With DFT (HSE06), we obtain for rhombohedral FeCrF$_6$ (No. 148) (start: HSE06) a HSE06 starting-point band gap for G0W0 of 3.89 eV. Experimentally, Bi2O2(TeO3) (Aem2) has a band gap of 3.21 eV. With r²SCANh, we obtain for Bi2O2(TeO3) (Cm) a theoretical band gap of 3.0 eV. Calculations on monoclinic MnTiO$_4$ (No. 13) with r²SCAN+U yield a largest atom-resolved magnetic moment of 2.59 μ_B, a saturation magnetization of 0.00 T and a FM stabilisation energy against the most favourable competing order of -3 meV per magnetic atom. In the lab, EuPSe3 (P21/c) shows a volume of 26.50 Å³/atom (diffraction). Calculations on monoclinic EuPSe$_3$ (No. 14) with r2SCAN yield a mean atomic volume of 27 Å^3/atom. With r2SCAN, we obtain for trigonal Na$_3$WCl$_6$ (No. 163) a largest atom-resolved magnetic moment of 1.83 μ_B, a saturation magnetization of 0.00 T and a FM stabilisation energy against the most favourable competing order of -1 meV per magnetic atom. With HSE06, we obtain for rhombohedral TlCd$_2$SbTe$_4$ (No. 166) a theoretical smallest direct band-gap energy E$_g$,dir of 1.15 eV. With r²SCAN+rVV10, we obtain for trigonal K$_3$Sc(PO$_4$)$_2$ (No. 147) a bulk modulus B of 69 GPa. Calculations on hexagonal TbAuSi (No. 194) with PBE yield a ρ of 10.12 g/cc, an energy above the convex hull of competing phases of -67 meV per atom and a density of states at the Fermi level of 0.46 per eV per atom. Calculations on rhombohedral LiPbF$_3$ (No. 161) with r²SCAN+rVV10 yield a ρ of 7.58 g/cc, an energy above the convex hull of competing phases of 5 meV per atom and a crystal binding energy relative to isolated atoms of 4.31 eV/atom. With r²SCAN+U, we obtain for AgMnF3 (R-3c) a ρ of 5.40 g/cc. Calculations on orthorhombic TlCu$_2$I$_3$ (No. 63) with HSE06 yield a theoretical band gap of 2.9 eV. With r2SCAN, we obtain for ScPtSn (P-62c) a ρ of 10.20 g/cc, an energy above the convex hull of competing phases of 28 meV per atom, a crystal binding energy relative to isolated atoms of 5.40 eV/atom and a density of states at the Fermi level of 0.44 per eV per atom.